Q: What does DFT (PBEsol) give for a neutral Zn vacancy (site 2 of 6) in MgZn6Se5Te2 in R3m (42-atom cell) (remark: doubtful)?
A: The net magnetic moment of the simulation cell (spin only) is 0.220 μB and the largest single-site spin moment (m_max) is 0.032 μB.

Q: What does DFT (PBEsol) give for tetragonal Sn₂Cu₂PtNiSc₂ in P-4m2?
A: The DOS near EF (about ±0.4 eV) is 0.377 states/eV per atom.

Task: estimate the r2SCAN+D3(BJ)-ATM result for monoclinic RbFrO₄(010) in C2/m (8.5 Å film).
Answer: computed electronic band gap 0.0 eV

Q: What does r2SCAN+SOC give for the (100) surface of V3Ru5 in Pbam (13.0 Å film)?
A: The DOS near EF (about ±0.2 eV) is 0.631 states/eV per atom.

Q: What does DFT (PBEsol) give for CaCu2Al2 in I4/mmm?
A: The volume per atom is 18 Å³/atom.

Task: estimate the r2SCAN+rVV10 result for gold at the aluminum position in L12 trinickel aluminide (1 in 8).
Answer: DOS near EF (about ±0.4 eV) 0.716 states/eV per atom, near-EF spin polarization -53.24 % and largest single-site spin moment (m_max) 0.398 μB

Q: What does DD-r2SCANH give for tin at the niobium position in monoclinic NbOBrI₂ in C2 (16.7% Sn) (remark: doubtful)?
A: The net magnetic moment of the simulation cell (spin only) is 0.000 μB and the largest single-site spin moment (m_max) is 0.114 μB.

Task: estimate the DFT (PBEsol) result for monoclinic Sn₃Pd₂Ca₃(010) in C2/m (9.2 Å film).
Answer: mean distance to the closest neighbouring atom 2.816 Å, vertical distance between the film's topmost and bottommost nuclei 7.266 Å and smallest interatomic separation 2.663 Å

Q: What does r2SCAN meta-GGA give for cubic GaCo₂Nb(110) in Fm-3m (6.2 Å film) (remark: doubtful)?
A: The work function Φ is 4.4 eV.

In the lab, TiS2 (C2/m) shows a volume of 39.12 Å³/atom (diffraction).
Task: estimate the r2SCAN+D3(BJ) result for TiS2 in P63mc.
Answer: volume per atom 19 Å³/atom

Task: estimate the DFT (PBEsol) result for a neutral vacancy on the indium sublattice in hexagonal InNb₄SiC₂ in P-6m2 (32-atom cell).
Answer: DOS near EF (about ±0.4 eV) 0.501 states/eV per atom

Q: What does HSE06 hybrid DFT give for the (100) face of tetragonal CsCuBr₃ (cesium tribromocuprate(II)) in I4/mmm (11.0 Å film)?
A: The computed lowest direct bandgap is 0.540 eV.